Formula & Space group & Method & Remark & Debye characteristic temperature from elastic data [K] & measured \\
\hline
MgCd2ZnS4 & Pm & PBE0-1/3 & - & 278.5 & - \\
Pb$_{3}$CdSe$_{2}$Te$_{2}$ & R3m & PBEsol & - & 172.5 & - \\
MgCd$_{3}$Ge$_{2}$O$_{8}$ & R-3m & PBEsol & - & 435.7 & - \\
Ca$_{5}$Sb$_{2}$OTe & P4/mmm & HSE06 & - & 306.4 & - \\
AlNi$_{3}$Pt$_{4}$ & I4/mmm & PET-OMat-S (machine-learned potential) & - & 322.6 & - \\
Ge$_{7}$S$_{5}$SeTe & R3m & r2SCAN & doubtful: it relaxed to a cell whose proportions differ from the given one's by over 8% & 245.2 & - \\
cadmium tetraphosphide & P2$_{1}$/c & PBEsol & - & 338.0 & - \\
WP$_{4}$ & C2/c & PBEsol & - & 520.6 & - \\
L12 PtCo$_{3}$ & - & PBEsol & - & 427.8 & - \\
CsPbSb & R3m & LDA & - & 129.0 & - \\
Fr2KAsH2F4 & I4/mmm & PBEsol & - & 208.1 & - \\
SrCaBiBr & R3m & PBEsol & - & 151.9 & - \\
Rb$_{6}$Te$_{2}$SeS & P3 & PBEsol & - & 146.6 & - \\
SrAs$_{2}$Sc$_{2}$O$_{7}$ & R32 & PBEsol & - & 246.9 & - \\
TiPdGe & Pnma & PBEsol & - & 412.4 & - \\
Ba$_{2}$TaNbO$_{7}$ & Cm & MACE-MPA-0+D3(BJ) (machine-learned potential) & - & 235.9 & - \\
TaNbTi & Imma & HSE06 & - & 253.7 & TaNbTi (alloy, Im-3m): Debye temperature 222 K (calorimetric, T³ term of normal-state heat capacity) \\
BeMgCd$_{2}$Se$_{4}$ & P-42m & PBEsol & - & 236.2 & - \\
InRhF6 & R-3 & HSE06 & - & 323.3 & - \\
RbK2F3 & Immm & PBEsol & - & 211.9 & - \\
TiTaNb2W4 & C2/m & PBEsol & - & 287.2 & - \\
BaPdZn$_{2}$ & R-3m & HSE12s+SOC & - & 173.1 & - \\
GeSiS4 & I-4 & r2SCAN & - & 305.2 & - \\
Mo$_{3}$Ru & P4/mmm & PBEsol & - & 421.9 & - \\